Compound, Space group, Case, experiment, Method, Remark, Computed smallest direct gap [eV]
Ga2AlPAs2(100) slab, "I-4m2, #119", slab thickness = 4.0 Å, -, revPBE+D3, -, 1.788
ScInO3, R-3, -, -, HSEsol, -, 4.942
SnSSe, "C2/m, #12", "2D form, 1L nanosheet", -, TPSS, -, 1.167
GaAl3As3Sb(010) slab, "Cm, #8", slab thickness = 8.1 Å, -, PBE+D3(BJ), -, 1.305
SnSiO4(010) slab, "Cmmm, #65", slab thickness = 9.8 Å, -, HSE06@PBE, -, 2.971
K3Na2Cl5(100) slab, "Immm, #71", slab thickness = 8.3 Å, -, GGA-PBEsol, -, 4.297
Cd2SeTe, P3m1, "(11-20) surface, 11.3 Å film", -, GGA-PBEsol, -, 1.181
LuScAlN3(010) slab, "Imm2, #44", slab thickness = 6.8 Å, -, r2SCAN meta-GGA, -, 1.096
InGaSe2, Pm, -, -, HSE06@PBE, -, 1.104
ZrGeO4(001) slab, "I41/a, #88", slab thickness = 5.3 Å, -, HSE06@PBE, -, 5.700
rock-salt CaTe, Fm-3m, -, -, HSE06 hybrid DFT, -, 3.513
ReSSe, "P-1, #2", "2D form, thickness of 2 layers", "bulk ReSSe (alloy, P-1): optical gap 1.39 eV (exciton peak in optical absorption)", HSE06@PBE, -, 1.865
InAlPAs(11-20) slab, "P3m1, #156", slab thickness = 6.1 Å, -, HSE06@PBE, -, 1.947
TiO2(001) slab, "Pnma, #62", slab thickness = 18.0 Å, "bulk TiO2 (anatase, I41/amd): smallest direct gap 3.5 eV", optB86b-vdW, -, 2.723
AlB2P3, "P3m1, #156", -, -, HSEsol, -, 2.232
In2AlSb3(11-20) slab, "P3m1, #156", slab thickness = 9.1 Å, -, HSE06@PBE, -, 1.577
layered hexagonal AlN(10-10) slab, "P63/mmc, #194", slab thickness = 8.6 Å, "AlN (F-43m): smallest direct gap 5.93 eV (film, spectroscopic ellipsometry)", HSE06@PBE, -, 2.882
Ba2TiO4, "I4/mmm, #139", -, -, HSE06 hybrid DFT, -, 3.321
4H-PbI2, -, "2D form, thickness of 2 layers", "PbI2 (P63mc): optical gap 2.58 eV (nanostructure, 3 layers, 3 nm, 4 K, exciton photoluminescence peak wavelength)", PBE0@PBE, -, 3.877
LaCuO2, -, "(11-20) surface slab, ~8 Å thick, outermost La replaced by In", -, GGA-PBE, -, 1.298
SnGeSi4(010) slab, "Imm2, #44", H-capped slab of thickness 6.0 Å, -, HSE06@PBE, -, 1.758
Sn2Ge2SeTe3, Pm, -, -, rev-vdW-DF2, doubtful: the gap is so narrow that the bands may be crossed or inverted, 0.287
ScGaZnO4(11-20) slab, "R3m, #160", slab thickness = 6.5 Å, -, HSE03, -, 4.158
α-Ga2O3, R-3c, "(10-11) surface, 8.4 Å film", "bulk Ga2O3 (α (corundum), R-3c): smallest direct gap 5.3 eV", HSE06@PBE, -, 3.394